First-principles data

Calculations on Zn$_{6}$S$_{3}$Se$_{2}$Te in R3m (shear strain of +3% between the [0001] and [1$\bar{1}$00] directions) with PBEsol yield a strain energy per atom of 1.521 meV/atom and a σ$_{shear}$ of 0.745 GPa.

Calculations on C$_{20}$H$_{8}$N$_{2}$S$_{4}$ in P2$_{1}$ (4.5 GPa) with rVV10 yield a longest center-to-vertex distance in the S coordination polyhedron of 1.744 Å and a volume strain ε$_{V}$ of -15.31 %.

Calculations on AuNiAl$_{2}$ in P3m1 with PET-OMat-S (machine-learned potential) yield a Hill-averaged shear modulus G$_{H}$ of 32.52 GPa, an E$_{VRH}$ of 89.46 GPa, an elastic stiffness coefficient c$_{11}$ of 148.3 GPa, an elastic stiffness coefficient c$_{12}$ of 101.3 GPa, an elastic stiffness coefficient c$_{13}$ of 92.08 GPa and an elastic stiffness coefficient c$_{33}$ of 221.6 GPa.

With LDA, we obtain for MnZnS$_{2}$ in P3m1 (FM ordering) a total magnetic moment per atom of 1.25 μ_B/atom.

Calculations on Sn$_{5}$Ge$_{3}$O$_{8}$ in P4mm (P4mm configuration, 50% heteroatomic pairs) with r²SCAN+rVV10 yield a volume per atom of 15.8 Å^3/atom.

Calculations on Hf$_{4}$N$_{3}$ in R$\bar{3}$m with PET-MAD-S 1.6 (machine-learned potential) yield an elastic stiffness coefficient c$_{44}$ of 143.4 GPa, an isotropic Poisson ratio (VRH) of 0.237, an isotropic aggregate V$_{P}$ of 5.196 km/s, a transverse acoustic velocity v$_{T}$ in polycrystalline form of 3.052 km/s and a Debye characteristic temperature from elastic data of 426.5 K.

With MS0, we obtain for BeCu$_{2}$I$_{4}$ in I$\bar{4}$2m an electron effective mass m* of 0.25 mₑ.

Calculations on Mn2IrCo2NiAl2 in Imma with PBEsol yield a volume per atom of 12.0 Å^3/atom.

Calculations on Ru$_{4}$CuGa$_{5}$ in P4/mmm with SG4 yield a volume per atom of 13.3 Å^3/atom.

Calculations on Mg$_{2}$ZnBN$_{3}$ in P6$_{3}$/mmc (-0.75% (0001) biaxial strain) with r2SCAN yield a hole effective mass m$_{h}$* harmonically averaged over directions of 0.473 mₑ, a strain energy per atom of 1.264 meV/atom and a mean in-plane stress (negative in compression) of -2.068 GPa.

Calculations on In$_{3}$AsS$_{3}$ in Cm with PBEsol (remark: doubtful: the gap is so narrow that the bands may be inverted) yield an electron effective mass m* of 0.10 mₑ.

With vdW-DF-C09, we obtain for Ni12AlSb3 in P4/mmm (remark: doubtful: it includes the strain energy of another functional's geometry) a formation energy per atom of -0.15 eV atom⁻¹.

Experiment gives V3Pb (Pm-3n) a volume of 15.04 Å³/atom (diffraction). Calculations on V3Pb in Cmcm with HSE06 yield a volume per atom of 15.8 Å^3/atom.

With PBEsol, we obtain for Nb3CN2 in Immm (+1.5% shear strain between [010] and [001]) an average DOS within approximately ±0.2 eV of the Fermi level of 0.423 states/eV per atom, a strain energy per atom of 0.991 meV/atom and a σ$_{shear}$ of 1.869 GPa.

Calculations on SrPb$_{2}$Te$_{3}$ in P$\bar{3}$m1 with OFR2 yield a volume per atom of 34.7 Å^3/atom.

With PBEsol, we obtain for ZrMoWO8 in Cm (at 12 GPa) an electron effective mass m* of 2.46 mₑ.